First-principles data

GaVS4 in Cmmm, at 6 GPa by DFT-PBE => calculated band gap 0.00 eV
Pd20MnTi2C6 in Fm-3m by DFT-PBE => E_f 0.23 eV/atom
AlBN2 in P-4m2, -2% biaxial strain in the (100) plane by DFT-PBE => average volume per atom 7.9 A^3/atom
cadmium(II) sulfide in P6_3mc by DFT-r2SCAN (remark: without LO-TO splitting) => maximum zone-center phonon frequency (no LO-TO splitting) 296 cm-1 [experiment: CdS (F-43m): highest zone-centre phonon = 246 cm⁻¹ (film, 4.1 nm, 100 K, in situ resonant Raman)]